- As2 Ba1 Ni2 O8 in R-3, No. 148: r²SCAN+U atomic volume 13 Å^3/atom [measured: volume = 12.82 Å³/atom (diffraction)]
- Co7 Cu1 O48 Sr16 Te8 in P-1, No. 2: r²SCAN+U (remark: the magnetic order is undecided) magnetic moment 0.0 μ_B/atom
- TiNb3O6 in R-3: DFT (r2SCAN) enthalpy of formation -2.8 eV per atom
- (211) B4 Os1 Y1 surface in Pbam, No. 55: r²SCAN+rVV10 surface energy σ 2.6 J/m^2
- Li1 Ni1 Sb1 in F-43m, No. 216: DFT (r2SCAN) mean energy for a set of vacant lattice sites 1.19 eV
- Fe2CoAl in Immm, (112) surface: DFT (r2SCAN) (remark: on (112), next to Co and Fe) r2SCAN dissociative adsorption energy of H2O (adjacent fragments) -1.32 eV
- (113) Ge1 Ni5 Si1 surface in P4/mmm, No. 123, no spin: DFT (r2SCAN) surface energy σ 1.9 J/m^2
- K1 S4 Si1 Y1 in P21, No. 4, gap: HSE06, wavelength: 589, thickness: 500: r²SCAN with independent particles and HSE06's gap, at 589 nm real part of the refractive index at 589 nm (provided the direct gap exceeds the photon energy) 2.19, double refraction at 589 nm (if that is longer than the direct-gap wavelength) 0.098
- (11-20) Ba6 N2 Sb1 Sn1 surface in P-6m2, No. 187: DFT (r2SCAN) WF 2.1 eV
- ScZr2Sb in P42/mmc, (221) surface: DFT (PBEsol) WF 3.5 eV
- Cu3 Zr4 in I4/mmm, No. 139: DFT (r2SCAN) magnetic moment 0.0 μ_B/atom
- YSc2Mg2 in Cmcm, (001) surface: DFT (r2SCAN) surface energy σ 1.0 J/m^2
- Na1 P1 Si1 in P63mc, No. 186: hybrid DFT (HSE06) calculated E_g 1.3 eV
- Al1 Au1 Mg2 in Cmcm, No. 63: DFT (r2SCAN) (remark: with spin-orbit coupling) energy relative to the most stable decomposition products 46 meV/atom
- Al in Fm-3m, (111) surface: r²SCAN+rVV10 WF 4.1 eV [measured: work function = 4.3 eV (single crystal, (111) face)]
- α-nickel molybdate: r²SCAN+U atomic volume 12 Å^3/atom
- Lu1 O6 Ta1 Ti1 in P21/c, No. 14: DFT (r2SCAN) shear modulus of elasticity 98 GPa, E 251 GPa
- orthorhombic BiSbSe3 in Pnma, No. 62: a fit to the RPA's screening (on r²SCAN's bands) range-separation parameter 1.18 Å⁻¹
- (103) Ag2 Ce1 Si2 surface in I4/mmm, No. 139: DFT (r2SCAN) surface energy σ 1.2 J/m^2
- Cd1 S1 Se4 Zn4 in I-4, No. 82: r²SCAN+rVV10 density 5.26 g/cm^3, energy relative to the most stable decomposition products 12 meV/atom, E_coh 3.02 eV per atom
- BaSr3Ti4O12 in I4mm, interstitial Cu: the study of a defect (r²SCAN, against HSE06's band edges) defect formation energy at mid-gap under the most favorable growth conditions 2.13 eV, midgap interstitial formation energy E_form relative to the elemental phase 2.13 eV
- Ca8Y7Bi8MoSe32 in C2/m: HSEsol enthalpy of formation -1.4 eV per atom
- AgInTe2 in I-42d: r²SCAN+rVV10 enthalpy of formation -0.3 eV per atom [measured: formation enthalpy = -115.1 kJ/mol (powder, 298 K, solid-state EMF at 420-489 K)]
- (110) monoclinic gadolinium molybdate surface: DFT (r2SCAN) surface energy σ 0.6 J/m^2
- TmNiSn in Pnma: r²SCAN+rVV10 density 9.98 g/cm^3, energy relative to the most stable decomposition products -47 meV/atom, N(E_F) 0.48 per eV per atom
- As3 Sb1 Sn2 Zn2 in C2, No. 5: the study of doping limits (r²SCAN+rVV10, against HSE06's band edges) n-type dopability limit below the conduction-band minimum (CBM) -0.17 eV, p-type doping limit above the VBM -0.35 eV
- ordered BeTe0.75Se0.25 in P-4m2, No. 115: DFT (r2SCAN) magnetic moment 0.0 μ_B/atom
- ruarsite (RuAsS) in P21/c: r²SCAN+rVV10 density 7.15 g/cm^3, energy relative to the most stable decomposition products -17 meV/atom, E_coh 4.90 eV per atom [measured: density = 7.08 g/cm³ (ruarsite)]
- Li2In2SiS6 in Cc: G₀W₀@r²SCAN calculated E_g (G0W0) 3.86 eV [measured: band gap = 3.61 eV (powder)]
- Al2 Mg2 S3 Te2 in P-3m1, No. 164: r²SCAN+rVV10 atomic volume 24 Å^3/atom
- Cu2HgGeTeSe3 in Cm: r²SCAN+rVV10 bulk modulus B 63 GPa
- Cd8 Nb1 P32 Si16 Zn7 in C2, No. 5: DFT (r2SCAN) magnetic moment 0.0 μ_B/atom